Computed values

Task: estimate the r²SCAN result for InGa2Sb2As [#156] (at 6 GPa).
Answer: directional harmonic mean hole mass ⟨1/mh*⟩⁻¹ 0.107 m_e

In the lab, ZnSe0.5Te0.5 (alloy, F-43m) shows a band gap of 2.3 eV.
Task: estimate the PBE0@PBE result for Zn2SeTe [#160].
Answer: calculated energy band gap 2.15 eV

Q: What does PET-OMAD-S (machine-learned potential) give for CsCl [#221] (biaxial ε∥ = -3%, (110) plane)?
A: The E(ε) − E(0) is 7.607 meV/atom and the half-trace of the in-plane stress tensor (compression negative) is -1.321 GPa.

Task: estimate the r²SCAN result for a two-dimensional crystal of Pd2TeSeS2 (remark: doubtful).
Answer: ionization energy 5.44 eV

Task: estimate the MS2 result for a two-dimensional crystal of MoSe2.
Answer: ionization energy 5.47 eV

Task: estimate the GGA-PBEsol result for WMoIrCu [#25].
Answer: volume per atom 14.1 A^3/atom

Experimentally, MgTiO3 (R-3) has a volume of 10.25 Å³/atom (diffraction).
Q: What does rigid-ion Morse (force field) give for geikielite (MgTiO3) [#148]?
A: The volume per atom is 10.6 A^3/atom.

Q: What does r²SCAN give for In2BSb3 [#164] (biaxial ε∥ = -2%, (11-20) plane)?
A: The electronic DOS in a window of about ±0.2 eV centered on the Fermi energy is 0.424 states/eV per atom and the half-trace of the in-plane stress tensor (compression negative) is -1.954 GPa.

Task: estimate the r²SCAN result for Fe5Co3Pt2 [#123].
Answer: net magnetization 2.11 μB/atom

Task: estimate the CHGNet 0.3.0 (machine-learned potential) result for ZnFeNiO4 [#74].
Answer: volume per atom 10.7 A^3/atom

Task: estimate the PET-OMAD-S (machine-learned potential) result for HfZn3 [Pm-3m].
Answer: compression modulus 75 GPa

Q: What does MACE-MPA-0 (machine-learned potential) give for InAlSb2 [#115] (biaxial ε∥ = +1%, (110) plane)?
A: The volume per atom is 33.1 A^3/atom.

Measurements on unstrained Ga0.5In0.5As (alloy, F-43m) find a band gap of 0.81 eV.
Q: What does GGA-PBEsol give for InGaAs2 [#115] (lattice parameters set to InGaSb2 values)?
A: The calculated energy band gap is 0.00 eV.

Task: estimate the GFN1-xTB (tight binding) result for Ga7P5As2 [R3m].
Answer: volume per atom 22.9 A^3/atom

Task: estimate the GGA-PBEsol result for GaB2N2P [P3m1].
Answer: volume per atom 9.8 A^3/atom

Q: What does GGA-PBEsol give for HfSnO2Se2 [#65] (at 16 GPa) (remark: doubtful)?
A: The electronic DOS in a window of about ±0.2 eV centered on the Fermi energy is 0.095 states/eV per atom.